First-principles data

Calculations on Zn4TeSe3 in P-43m with HSE06@PBE yield a calculated band gap of 2.1 eV.
Calculations on a (001)-oriented cristobalite SiO₂ surface in P4₁2₁2 (8.9 Å thin film) with TPSS yield an electron affinity of 4.0 eV. When SiO2 (phase not stated) is measured, the electron affinity is 0.9 eV.
Calculations on a (110) slab of WMo₆ intermetallic in C2/m (8.6 Å thin film) with GGA-PBEsol yield a surface energy of 3.4 J/m2.
With MACE-MPA-0 (machine-learned potential), we obtain for a (11-20) slab of indium gallium arsenide In₃Ga₂As₅ in Cm (4.2 Å thin film) a surface energy of 0.4 J/m2.
With HSE06+D3(BJ), we obtain for rock-salt SrTe in Fm-3m a calculated band gap of 2.4 eV. When it is measured, the smallest direct gap is 3.6 eV (optical spectroscopy).
With GGA-PBE, we obtain for the hafnium niobium carbide Hf₅NbC₆ in C2/m a shortest distance between two atoms of 2.280 Å.
Calculations on the (010) surface of SrCaZn4P4 in C2/m (6.0 Å film) with HSE06@PBE yield an electron affinity of 3.0 eV.
Calculations on a neutral Si vacancy (site 4 of 5) in SnSi5N8 in Pm (28-atom cell, from the pure elements) with r²SCAN (remark: doubtful: the cell, or its vacuum, may be too small for this result) yield a formation energy of 10.3 eV.
With HSE06@PBE, we obtain for a freestanding sheet of WSeTe in P-3m1 (2L) a calculated band gap of 1.3 eV.
With HSE, we obtain for a neutral missing In atom (site 4 of 5) in a sheet of indium gallium selenide In₅GaSe₆ (supercell size: 36 atoms) an electron affinity of 5.8 eV.
With r²SCAN, we obtain for PbScAlSnO₆ in R3 a mean electron effective mass of 1.13 m_e.
Calculations on Hf3As2 in C2/m with GGA-PBE (remark: doubtful: it includes the strain energy of another functional's geometry) yield a formation energy of -0.8 eV/atom.
With LDA, we obtain for C11b FeAl₂ a volume of 12 Å³/atom.
With GGA-PBEsol, we obtain for a (100) slab of gold thallium selenide AuTlSe₂ in I-4m2 (5.5 Å thin film) (remark: doubtful: the cells may differ in a second way, such as a distortion that only some of them made, so their differences needn't come from the stated change) a surface energy of 0.2 J/m2.
Calculations on GeSc₂Se₂Te₂ in Imm2 with HSE yield a calculated smallest direct gap of 0.873 eV.
Calculations on α-AgF₂ in Pbca with revPBE+D3(BJ) yield a calculated band gap of 0.0 eV. In experiments on AgF2 (Pbca), the band gap is 2.2 eV (alpha-AgF2, ceramic, spectroscopic ellipsometry).
Calculations on a freestanding sheet of CdI2-type SnSe₂ (3L) with LDA yield a calculated band gap of 0.5 eV. Experimentally, bulk SnSe2 (CdI2 type (C6), P-3m1) has a band gap of 1.0 eV (indirect).
With LDA, we obtain for a (11-20)-oriented PbSnSeTe surface in R3m (6.6 Å thin film) an ionization energy of 4.6 eV.
Calculations on neutral Se on the S site (next to 3 In) in InGaSSe in P3m1 (supercell size: 32 atoms) with PBE+D3 yield a calculated widest gap near the Fermi level of 0.585 eV and a calculated gap between filled and empty levels of 0.585 eV.
With GGA-PBE, we obtain for a S substitutional on Cl in matlockite-type BaFCl in P4/nmm (site fraction 1/8) a lattice constant a of 4.442 Å, a lattice constant c of 7.396 Å, a mean distance from the doped site to its 9 nearest neighbours of 3.325 Å and a change in volume per atom of 0.612 %.
Calculations on a (110) slab of MgLiSn intermetallic in F-43m (6.7 Å thin film) with GGA-PBEsol yield a surface energy of 0.6 J/m2.
Calculations on WMoGe₂Si₂ in Cmmm with r²SCAN (remark: doubtful: it includes the strain energy of another functional's geometry) yield a formation energy of -0.2 eV/atom.
With GGA-PBEsol, we obtain for Al₆AgAu intermetallic in P4/mmm a density of states within about 0.4 eV of the Fermi level of 0.408 states/eV per atom.
With revPBE, we obtain for a (010) slab of tungsten phosphide WP₂ in Cmc2₁ (16.6 Å thin film) a density of states within about 0.2 eV of the Fermi level of 0.306 states/eV per atom.